First-principles data

Compound  Space group  Case  Method  Volume per atom [Å3/atom]  expt.
HfMoN  P3m1  -  DFT (PBE)  13.9  -
zinc blende ZnO  -  4 GPa  DFT-LDA  11.1  ZnO (P63mc) at ambient pressure: volume 11.90 Å³/atom (298 K, diffraction)